Simulation summary

According to r2SCAN+rVV10, Ge at the P position (Ge$_{P}$) in BaFe$_2$P$_2$O$_8$ (R$\bar{3}$) (substituted fraction x = 1/8) (remark: doubtful: the run may have ended in a false, metastable or unconverged electronic or spin state) has a theoretical widest band gap in the vicinity of the Fermi level of 0.725 eV and a theoretical energy of the lowest unoccupied state relative to the highest occupied state of 0.000 eV. When undoped BaFe2P2O8 (R-3) is measured, the optical gap is 1.5 eV (optical spectroscopy).
According to SCAN+rVV10, Al substituting for As in Cu3AsS4 (P-43m) (1 in 4) has an electronic density of states near the Fermi level (within about 0.4 eV) of 0.428 states/eV per atom.
According to DFT-PBEsol, F at the O position (F$_{O}$) in SrLa$_2$RuO$_6$ (R$\bar{3}$) (substituted fraction x = 1/24) (remark: doubtful) has a theoretical widest band gap in the vicinity of the Fermi level of 1.244 eV.
According to DFT (LDA), In$_2$Sn$_7$ (P$\bar{3}$1m) has an electronic density of states near the Fermi level (within about 0.2 eV) of 0.440 states/eV per atom.
At the DFT-PBEsol level, YTiIr$_2$Al (100) (I$\bar{4}$m2) (film thickness 4.0 Å) (remark: doubtful) shows an electronic density of states near the Fermi level (within about 0.2 eV) of 0.755 states/eV per atom.
According to DFT-HSE06, Cs$_2$KRbTe$_2$Se$_4$ (Cm) has a volume of 38.0 Å³/atom.
According to DFT-r2SCAN, a (001) film of NbV6Mo2 (about 9 Å thick (on the ordered crystal's own axes), with Cr for the outermost V) has an electronic density of states near the Fermi level (within about 0.2 eV) of 1.130 states/eV per atom.
According to DFT-PBEsol, PuNiC$_2$ (Amm2) has an electronic density of states near the Fermi level (within about 0.2 eV) of 1.596 states/eV per atom, an avg. Fermi velocity v$_F$ of 0.900 10⁵ m/s, an electron spin polarization in an energy window around E$_F$ of 80.83 % and a highest spin magnetic moment among all atomic sites of 4.492 μB.
According to WC, a neutral missing Au atom (v$_{Au}$) (site 1 of 3) in Sr$_2$Au$_4$InGa$_3$ (P$\bar{4}$m2) (30-atom host supercell) has an electronic density of states near the Fermi level (within about 0.4 eV) of 0.460 states/eV per atom.
According to PBE0, M-type GdTaO4 (C2/c) has a theoretical widest band gap in the vicinity of the Fermi level of 6.359 eV, a theoretical energy of the lowest unoccupied state relative to the highest occupied state of 6.359 eV and a highest spin magnetic moment among all atomic sites of 6.942 μB.
At the DFT-PBEsol level, Ca at the Ni position (Ca$_{Ni}$) in L12 Ni$_3$Sn (Pm$\bar{3}$m) (x_Ca = 4.17%) shows an electronic density of states near the Fermi level (within about 0.4 eV) of 0.655 states/eV per atom.
According to MS0, a neutral missing Te atom (v$_{Te}$) in TiTe (I4$_1$md) (36-atom cell, Ti-rich growth conditions) (remark: doubtful: it includes the strain energy of another functional's geometry) has an energy of formation of 2.53 eV.
At the r2SCAN+SOC level, TiTaNbIr (110) (F$\bar{4}$3m) (film thickness 13.4 Å) shows an electronic density of states near the Fermi level (within about 0.2 eV) of 0.822 states/eV per atom.
At the AM05 level, Ba$_3$Sc$_2$ZrO$_9$ (P$\bar{3}$m1) shows an electronic density of states near the Fermi level (within about 0.4 eV) of 0.798 states/eV per atom.
According to DFT-HSE06, a neutral interstitial Li atom (Li$_{i}$) in Zn$_2$SSe (Pmm2) (24-atom host supercell) has a theoretical widest band gap in the vicinity of the Fermi level of 2.424 eV and a theoretical energy of the lowest unoccupied state relative to the highest occupied state of 0.000 eV.
At the TM level, Zr at the Ca position (Zr$_{Ca}$) in α-CaF$_2$ (substituted fraction x = 1/8) shows a theoretical widest band gap in the vicinity of the Fermi level of 6.340 eV and a theoretical energy of the lowest unoccupied state relative to the highest occupied state of 0.385 eV. In the lab, undoped CaF2 (fluorite, Fm-3m) shows a band gap of 12.2 eV (low temperature).